DFT results

HSE run on NiInCu2 [I-4m2] finished: average volume per atom = 13.6 Å^3/atom
HSE run on ordered Hf0.5Ti0.5Zn [Fm-3m] finished: average volume per atom = 16.7 Å^3/atom
HSE run on Rb2AuCuS2 [C2/m] finished: E_f = -0.85 eV/atom
HISS run on Ru3V [Pmm2] finished: computed VBM–CBM gap = 0.00 eV
GFN1-xTB (tight binding) run on AgCu8 [I4/mmm] finished: wavenumber of the lowest-lying optical phonon at the Brillouin zone centre (negative if imaginary) = 73.33 cm-1
vdW-DF3-opt1 run on Co2AsPO8 [P-1] finished: mixing energy relative to CoAsO4 and CoPO4 in the C2/m structure = 6.959 meV per atom
GGA-PBEsol run on Ga2CuMg6 [P-62m] finished: wavenumber of the lowest-lying optical phonon at the Brillouin zone centre (negative if imaginary) = 69.97 cm-1
HSE run on Rb2GaScO4 [P2/m], on the lattice of K2GaScO4 finished: computed VBM–CBM gap = 5.04 eV
HISS run on SnGa4Ge3Se4 [Cm] (remark: doubtful: it includes the strain energy of another functional's geometry) finished: mixing energy relative to GaGeSe and GaSnSe in the R-3m structure = -0.166 meV per atom
HSE run on orthorhombic tridymite (SiO2) [C2221], at 3 GPa finished: longest O bond length in the first coordination shell = 1.612 Å, (V − V0)/V0 = -11.88 %
r²SCAN run on InAl4As4Bi [R3m] finished: electron band mass = 0.08 m_e
vdW-DF-cx run on PdCaGe [P6_3/mmc] (remark: doubtful: it includes the strain energy of another functional's geometry) finished: E_f = -0.73 eV/atom
r²SCAN run on Cu3SbS4 [P-43m] (remark: without LO-TO splitting) finished: top zone-centre optical mode = 304 cm-1; vs lab value: Cu3SbS4 (I-42m): highest zone-centre phonon 340 cm⁻¹ (nanostructure, micro-Raman)
r²SCAN run on Sn3Si4C3 [R3m], +2% (0001) biaxial strain (remark: doubtful: the k-mesh, or the interpolation on it, may be too coarse; without LO-TO splitting) finished: top zone-centre optical mode = 824 cm-1
MACE-MPA-0 (machine-learned potential) run on PdPtRhSc [Pmmm] finished: average volume per atom = 15.9 Å^3/atom
PBEsol+DMFT run on SnRhTa [F-43m], +1.5% (001) biaxial strain finished: largest local d moment surviving at long times in the paramagnet = 0.024 μ_B, highest instantaneous on-site magnetic moment of the d electrons = 1.213 μ_B
GGA-PBEsol run on Na2RbCsSe2 [P4mm] finished: electron band mass = 0.24 m_e
r2SCAN+rVV10 run on Cu7Ag [P4/mmm] finished: average volume per atom = 12.0 Å^3/atom
HSE run on Ga3CuP2S2 [P-4m2], same cell size and shape as CuIn3P2S2 finished: computed minimum direct band gap = 0.915 eV
r2SCAN+D3(BJ)-ATM run on Al2Li2Se3Te [C2] (remark: doubtful) finished: directionally averaged hole effective mass (harmonic mean) = 0.618 m_e
r2SCAN+SOC run on Sn6STe5 [P-3m1], -3% biaxial strain in the (10-10) plane finished: strain-induced change in total energy = 12.61 meV per atom, average in-plane normal stress (+ tensile, − compressive) = -2.080 GPa
r²SCAN run on WTaN [P4/nmm] finished: density = 16.88 g/cm^3, average nearest-neighbor distance = 2.195 Å, unit cell dimension a = 3.080 Å, c lattice constant = 7.857 Å, d_avg (W site to first-shell neighbours) = 2.190 Å
LDA run on NiScAs [F-43m] (remark: doubtful) finished: electron band mass = 1.01 m_e
HSE06+D3(BJ) run on SnZrS2Te2 [P3m1] (remark: without LO-TO splitting) finished: top zone-centre optical mode = 319 cm-1
MACE-MPA-0 (machine-learned potential) run on LuSbO4 [I4_1/a] finished: wavenumber of the lowest-lying optical phonon at the Brillouin zone centre (negative if imaginary) = 49.58 cm-1
r²SCAN run on Sn4PbS5 [R-3m] finished: wavenumber of the lowest-lying optical phonon at the Brillouin zone centre (negative if imaginary) = -71.38 cm-1
rVV10 run on Mo3TiS6Te2 [P3m1], +3% (0001) biaxial strain, out-of-plane dimension fixed finished: density of states within about 0.4 eV of the Fermi energy = 0.272 states/eV per atom, strain-induced change in total energy = 22.90 meV per atom, average in-plane normal stress (+ tensile, − compressive) = 5.532 GPa
r²SCAN run on Cu2AgTa [Fm-3m] finished: room-temperature resistivity = 25.9 μΩ·cm
MACE-MPA-0 (machine-learned potential) run on ZnPtZr6 [Pm-3] finished: aggregate compressional wave velocity VP = 4.330 km s⁻¹, polycrystalline shear wave velocity = 2.104 km s⁻¹, ΘD (elastic) = 257.9 K
PET-OMAD-S (machine-learned potential) run on Cd5PbTe3S3 [P1] finished: E_f = -0.45 eV/atom
LDA run on defect stannite Ga2ZnSe4 finished: E_f = -0.61 eV/atom
HSE run on Pd3Ge2 [P-3m1] finished: computed VBM–CBM gap = 0.00 eV